Q: What does PBE give for TaNbN2 (space group P-6m2) (+3.6% uniaxial strain along [1-100])?
A: The DOS near EF (about ±0.2 eV) is 0.069 states/eV per atom, the strain energy Es is 22.23 meV per atom and the uniaxial stress (+ tensile, − compressive) is 17.97 GPa.

Q: What does SevenNet-0 (machine-learned potential) give for LiRuIn2 intermetallic (space group Fm-3m, No. 225) (+3% biaxial strain in the (110) plane) (remark: without LO-TO splitting)?
A: The maximum zone-center phonon frequency (no LO-TO splitting) is 264 1/cm.

Q: What does HSE06@PBE give for alpha-ZrNI (space group Pmmn)?
A: The calculated bandgap energy is 2.42 eV.

Q: What does r2SCAN give for β-HGaO2?
A: The formation energy per atom is -1.73 eV atom⁻¹.
Experimentally, HGaO2 (Pnma) has a formation enthalpy of -1.827 eV/atom (powder, from solubility measurements and heat-capacity entropy).

Task: estimate the PBE result for CoNbO4 (space group Cmmm) (at 15 GPa).
Answer: DOS near EF (about ±0.2 eV) 0.317 states/eV per atom

Q: What does PBEsol give for InAlAsP (space group Pmn2_1, No. 31) (on the lattice of InGaAsP)?
A: The bulk modulus B0 is 71 GPa.

Q: What does PBEsol give for HfNbN2 (space group P4/mmm)?
A: The formation energy per atom is -1.60 eV atom⁻¹.

Q: What does GFN1-xTB (tight binding) give for WMo3S6Se2 (space group Cm, No. 8) (+4.5% biaxial strain in the (100) plane) (remark: doubtful: it relaxed to a cell whose proportions differ from the given one's by over 8%)?
A: The V/N is 19.5 A^3/atom.

Task: estimate the PBE result for cubic LaCoO3.
Answer: magnetic moment per atom 0.27 μ_B/atom
As measured, LaCoO3 (phase not stated) has a saturation moment per atom of 0.14 μB (epitaxial film under tensile strain).

Q: What does PBE+U give for Rb2KMn3F9 (space group P63/mmc)?
A: The magnetic moment per atom is 0.00 μ_B/atom.

Q: What does r2SCAN give for thiospinel Sc2MnS4?
A: The highest spin moment of any atom is 4.363 μ_B.
Experimentally, it has an ordered moment of 5.27 μB (cubic spinel, single crystal, for Mn, 1.38 K, single-crystal neutron diffraction refinement).

Q: What does MACE-MPA-0 (machine-learned potential) give for Cu2SnO4 (space group Pbam)?
A: The V/N is 11.5 A^3/atom.

Task: estimate the r2SCAN result for cubic GeTe.
Answer: ν_VRH 0.165, longitudinal sound speed in the polycrystalline material 4.275 km/s, shear sound speed (polycrystalline) 2.709 km/s and ΘD (elastic) 297.2 K
Experiment gives GeTe (R3m) a Poisson's ratio of 0.27 (resonant ultrasound spectroscopy at room temperature), a longitudinal speed of sound of 2.98 km/s (polycrystal, 300 K, resonant ultrasound), a transverse speed of sound of 1.8 km/s (polycrystal, resonant ultrasound spectroscopy) and a Debye temperature of 166 K (calorimetric, low-temperature limit).

Task: estimate the PBEsol result for NbMnIrNi intermetallic (space group Pmm2, No. 25).
Answer: a-axis lattice constant 2.730 Å, unit-cell edge length b 3.688 Å, c 5.354 Å, mass density 12.29 g/cm^3, mean nearest-neighbour (NN) spacing 2.577 Å and minimum distance from Mn to its nearest neighbors 2.609 Å

Task: estimate the WC result for Sc2AlN3 (space group I4/mmm) (remark: doubtful: it includes the strain energy of another functional's geometry).
Answer: formation energy per atom -1.98 eV atom⁻¹

Task: estimate the PBEsol result for SnCdSeTe (space group Pmm2, No. 25).
Answer: V/N 27.7 A^3/atom

Task: estimate the PBE0@PBE result for chalcopyrite AgGaSe2 (space group I-42d).
Answer: calculated bandgap energy 1.90 eV
Experiment gives it a band gap of 1.76 eV (powder, room-temperature reflectance).

Task: estimate the PBE result for CSi5N8 (space group R-3m, No. 166).
Answer: V/N 8.2 A^3/atom

Task: estimate the PBE result for the gold gallium telluride AuGaTe2 (space group I4_1/amd, No. 141).
Answer: mass density 8.692 g/cm^3 and mean nearest-neighbour (NN) spacing 2.909 Å

Task: estimate the PBEsol result for ScCu2 intermetallic (space group I4/mmm, No. 139) (at 15 GPa).
Answer: a-axis lattice constant 3.135 Å, c 8.019 Å, mass density 7.252 g/cm^3, mean nearest-neighbour (NN) spacing 2.552 Å, minimum distance from Sc to its nearest neighbors 2.608 Å and longest Sc–neighbour distance in the first coordination sphere 2.622 Å

Q: What does r2SCAN give for Ga3As2Sb (space group I-4m2)?
A: The calculated direct band gap is 0.542 eV.

Task: estimate the PW91 result for GeHf5N8 (space group I-4, No. 82).
Answer: V/N 13.3 A^3/atom

Task: estimate the LDA result for TaW3Se5Te3 (space group Pm, No. 6) (remark: doubtful: the average over energy may be far from the value at the Fermi level itself, and can even change the other way).
Answer: DOS near EF (about ±0.4 eV) 0.294 states/eV per atom

Task: estimate the PBEsol result for ZrNbCN (space group P4/mmm, No. 123) (-1.5% uniaxial strain along [001], other dimensions held).
Answer: mean nearest-neighbour (NN) spacing 2.205 Å, minimum distance from Nb to its nearest neighbors 2.205 Å and longest Nb–neighbour distance in the first coordination sphere 2.266 Å